DFT results

Ba3GeO in Pm-3m
functional: MACE-MPA-0 (machine-learned potential)
atomic volume: 31.4 Å^3/atom

Ta5MoPt10 in Immm
functional: PET-OMAD-S (machine-learned potential)
atomic volume: 15.5 Å^3/atom

AlNb2W5 in Pm
functional: hybrid DFT (HSE06)
atomic volume: 16.2 Å^3/atom

Sc6Ge2N in Fm-3m
functional: DFT-PBEsol
atomic volume: 17.9 Å^3/atom

MoCo3Ni4 in I4/mmm
functional: DFT (r2SCAN)
atomic volume: 11.2 Å^3/atom

TiTa2Nb2C4 in Cm
functional: DFT-PBEsol
atomic volume: 11.9 Å^3/atom

Al5P2As2Sb in Cm
functional: PET-OMAD-S (machine-learned potential)
atomic volume: 22.9 Å^3/atom

Hf3ZrIn4N8 in I4mm
functional: DFT (r2SCAN)
atomic volume: 12.2 Å^3/atom

Ag2Ga2SO3 in C2
functional: SevenNet-l3i5 (machine-learned potential)
atomic volume: 15.8 Å^3/atom

Ca2SnSiO6 in C2/m
functional: B3LYP
atomic volume: 11.0 Å^3/atom

AgZn4 in C2/m
functional: PET-MAD-S 1.6 (machine-learned potential)
atomic volume: 14.8 Å^3/atom

VPt3 in P21/m
functional: MEAM (force field)
atomic volume: 14.5 Å^3/atom
expt.: VPt3 (Pm-3m): volume 14.49 Å³/atom (diffraction)

CsRb3Ir2Cl2Br10 in Pmm2
functional: DFT (r2SCAN)
atomic volume: 31.8 Å^3/atom

La4FeCuCo2Ge8 in Cm
functional: DFT-PBEsol
atomic volume: 18.9 Å^3/atom

Ti8Pd2CoCu in C2/m
functional: MACE-MPA-0 (machine-learned potential)
atomic volume: 15.5 Å^3/atom

NiPtAl in Pnma
functional: EAM (force field)
remark: doubtful: it relaxed to a cell whose proportions differ from the given one's by over 8%
atomic volume: 13.7 Å^3/atom